CrUO4 in Pbcn by r2SCAN+U -> volume 12.2 Å³/atom [measured: volume 12.09 Å³/atom (diffraction)]
tetragonal Sr2MnZrO6 in I4/m by r2SCAN+U -> volume 12.4 Å³/atom